We ran hybrid DFT (HSE06) on C$_{12}$H$_{14}$O$_7$ (space group P2$_1$, no. 4) and found that its calculated direct band gap is 5.38 eV and its calculated E$_{gap}$ with SO coupling is 5.38 eV. We ran hybrid DFT (HSE06) on Pb$_2$Rb$_3$Br$_5$Cl$_2$ (space group I4/mmm, no. 139) and found that its calculated direct band gap is 2.64 eV, its calculated E$_{gap}$ with SO coupling is 1.64 eV and its calculated minimum direct band gap with spin-orbit coupling is 1.64 eV. When Ba2YNbO6 (Fm-3m) is measured, the band gap is 3.8 eV (powder, diffuse reflectance). We ran hybrid DFT (HSE06) on Ba2YNbO6 (space group C2/m) and found that its calculated direct band gap is 4.61 eV and its calculated E$_{gap}$ with SO coupling is 4.60 eV. We ran hybrid DFT (HSE06) on Rb2KPaS4 (space group P2/m) and found that its calculated direct band gap is 2.98 eV, its calculated E$_{gap}$ with SO coupling is 2.53 eV and its calculated minimum direct band gap with spin-orbit coupling is 2.76 eV. We ran r2SCAN+rVV10 on Tl2PuO2Cl4 (space group C2/m) and found that its calculated direct band gap is 1.29 eV and its calculated E$_{gap}$ with SO coupling is 1.23 eV. When olivine-type Mg2SiS4 (space group Pnma) is calculated with GW (G0W0 from r2SCAN), the calculated direct band gap is 4.94 eV, the VBM quasiparticle weight Z is 0.79 and the quasiparticle weight at the conduction band minimum is 0.82. When Te$_2$SO$_4$F$_6$ (space group P2$_1$2$_1$2$_1$, no. 19) is calculated with hybrid DFT (HSE06), the calculated direct band gap is 5.73 eV, the calculated E$_{gap}$ with SO coupling is 5.52 eV and the calculated minimum direct band gap with spin-orbit coupling is 5.55 eV. When Np$_2$ScCs$_3$Se$_6$ (space group C2/m, no. 12) is calculated with hybrid DFT (HSE06), the calculated direct band gap is 1.66 eV. We ran hybrid DFT (HSE06) on AcGaSe2 (space group P21/m) and found that its calculated direct band gap is 2.52 eV, its calculated E$_{gap}$ with SO coupling is 2.28 eV and its calculated minimum direct band gap with spin-orbit coupling is 2.50 eV. We ran hybrid DFT (HSE06) on Fe$_2$PbCl$_8$ (space group C2/m, no. 12) and found that its calculated direct band gap is 3.30 eV and its calculated E$_{gap}$ with SO coupling is 3.26 eV. When Li$_3$FeB$_2$O$_6$ (space group P-1, no. 2) is calculated with hybrid DFT (HSE06), the calculated direct band gap is 4.18 eV. We ran hybrid DFT (HSE06) on copper(II) phosphate (space group P-3m1, no. 164) and found that its calculated direct band gap is 3.93 eV.